crystal  space group  case  functional  remark  work function φ [eV]  measured
(001) SnNiAu surface  I4/mmm, No. 139  6.3 Å thick layer  PBEsol  -  4.53  -
NbSe2  P63/mmc, No. 194  2D form, 4-layer-thick film  PBE+D3(BJ)  -  5.60  NbSe2 (P63/mmc): work function = 5.9 eV
(10-10) PdTe2 surface  P-3m1, No. 164  7.1 Å thick layer  r2SCAN  -  4.89  -
(110) β-MnNi surface  -  8.1 Å thick layer  PBEsol  -  4.73  -
(010) MoNb surface  Cmmm, No. 65  9.1 Å thick layer  LDA  -  4.73  -
MnSe  -  (001)-oriented film, ~10 Å thick, outermost Mn replaced by Zn  LDA  -  4.54  -
vulcanite CuTe  Pmmn  sheet, 1 layer  r2SCAN  -  4.66  -
Li2Mg  Cmcm  (100) surface, 7.3 Å film  r2SCAN  -  3.29  -
(010) ordered NbAs0.5P0.5 surface  Pc, No. 7  4.8 Å thick layer  PBE0  -  4.71  -
(100) LaSi surface  Cmcm, No. 63  6.9 Å thick layer  PBE  -  3.45  -
B2 NiAl  Pm-3m  (110) surface, 10.2 Å film  r2SCAN  -  4.86  work function = 4.81 eV (CsCl structure (B2), (110) face, photoemission low-energy cutoff)
MoReS2Se2  Cm  sheet, 1 layer  LDA  -  4.35  -
LiRuGa2  -  (110) film, about 11 Å thick, with Ge for the outermost Ga  RPBE  -  3.96  -
(10-10) FeNi surface  R-3m, No. 166  5.1 Å thick layer  PBE  -  4.52  -
(11-20) WC-type NbN surface  P-6m2, No. 187  14.8 Å thick layer  RPBE  -  3.93  NbN (phase not stated): work function = 3.92 eV
(0001) Ru3Mo surface  P63/mmc, No. 194  6.4 Å thick layer  PBE  -  4.83  -
GeIn2Te4  R-3m  sheet, 1 layer  r²SCAN+rVV10  -  5.33  -
(0001) dhcp Pd surface  -  11.3 Å thick layer  optB88-vdW  -  5.54  Pd (Fm-3m): work function = 5 eV (photoelectric)
(11-20) RhGe surface  P63mc, No. 186  5.6 Å thick layer  PBE  -  4.32  -
(100) ordered RuGe0.5Si0.5 surface  P21, No. 4  9.5 Å thick layer  rSCAN  -  4.70  -
(100) BiAu3 surface  Pmmn, No. 59  9.1 Å thick layer  PBEsol  -  4.72  -
(110) rock-salt HfC surface  Fm-3m, No. 225  9.7 Å thick layer  MS2  -  3.49  HfC (Fm-3m): work function = 3.47 eV (298 K)
BiSb3Te6  -  neutral Sb vacancy defect (site 3 of 3) in a sheet, periodic cell with 20 atoms  SCAN  doubtful  5.13  -
(010) ordered PtGe0.5Si0.5 surface  P21/m, No. 11  3.7 Å thick layer  RPBE  -  4.75  -
SnTiS2Se2  Pm, No. 6  2D form, 1-layer slab  PBE+rVV10L  doubtful  5.69  -
(100) Ga2Zr3 surface  P4/mbm, No. 127  10.9 Å thick layer  LDA  -  3.92  -
(10-10) NbTi2CN2 surface  P-3m1, No. 164  10.6 Å thick layer  PBEsol  -  3.87  -
ReMo2WS8  Pm, No. 6  2D form, 1-layer slab  PBE+D3(BJ)  -  4.06  -
(001) Co3B surface  Pnma, No. 62  10.9 Å thick layer  r²SCAN+rVV10  -  4.85  -
(100) NiTiSi2 surface  Pmn21, No. 31  5.7 Å thick layer  LDA  -  4.61  -
IrO2  -  (100) film, about 11 Å thick  PBEsol  -  6.13  -
(10-10) NbTa2C3 surface  P-3m1, No. 164  10.9 Å thick layer  r2SCAN  -  4.24  -